Computed values

crystal, symmetry, system, experiment, functional, remark, result
C2 Ge2 Si3 Zr1, Pm, -, -, r2SCAN, -, volume per atom 16 Å3/atom
rhombohedral graphite (C), R-3m, started as R-3m (form 2), -, PBE, doubtful: it includes the strain energy of another functional's geometry, ΔE relative to P63/mmc -0.17 meV per atom
Co6 Ge5 Sn1 Zr1, P-6m2, -, -, PET-OMat-S (machine-learned potential), -, K0 162 GPa
SrRuO3, I4/mcm, +1% biaxial strain in the (110) plane, "unstrained SrRuO3 (orthorhombic, Pnma): density = 6.484 g/cm³", r2SCAN, -, lattice constant a 5.536 angstrom; lattice parameter c 8.067 angstrom; ρ 6.360 g/cc; average nearest-neighbor distance 2.109 angstrom; minimum first-shell coordination distance d_min of Ru 1.974 angstrom; largest Ru–ligand distance in the first coordination shell 2.017 angstrom
FePt2Al, P4/mmm, -, -, PBE, -, maximum site-projected spin moment 2.820 μB
S2 Ti1, Fm-3m, -, "S2 Ti1 (P-3m1): band gap = 0.2 eV (approximate, degenerate semiconductor)", PBEsol, -, computed band gap 0.0 eV
rock-salt ScN, Fm-3m, +3% biaxial strain in the (001) plane, unstrained ScN (Fm-3m): volume = 11.46 Å³/atom (diffraction), PBEsol, -, volume per atom 12 Å3/atom
Mo3 N4 Nb1, P-6m2, -, -, PBEsol, without LO-TO splitting, highest Γ-point phonon frequency 620 1/cm
P2Se3, P21/c, -, -, SevenNet-0+D3(BJ) (machine-learned potential), -, volume per atom 24 Å3/atom
Re1 Ta1, Cmmm, +0.5% uniaxial strain along [010], -, LDA, -, density of states within about 0.2 eV of the Fermi energy 0.523 states/eV per atom; mean Fermi velocity ⟨vF⟩ 7.113 10⁵ m/s; strain energy per atom 0.440 meV per atom; uniaxial stress (tension positive) 1.679 GPa
Al2 N6 Sc3 Y1, C2/m, -, -, LDA, -, harmonic mean of the directional hole effective masses 0.348 m0
Nb2 O10 Sb1 Ta1, Pm, -, -, r2SCAN, -, me* 0.69 m0
MnAsS, Pnma, -, -, PBE, not the ground state, volume per atom 21 Å3/atom
Al1 Ti1, P-6m2, -, -, PBEsol, without LO-TO splitting, highest Γ-point phonon frequency 345 1/cm
Cd1 O6 Pb1 S2, Pm, -, -, PBEsol, -, volume per atom 13 Å3/atom
As1 In7 P6, R3m, +0.8% biaxial strain in the (0001) plane, -, PBEsol, -, volume per atom 26 Å3/atom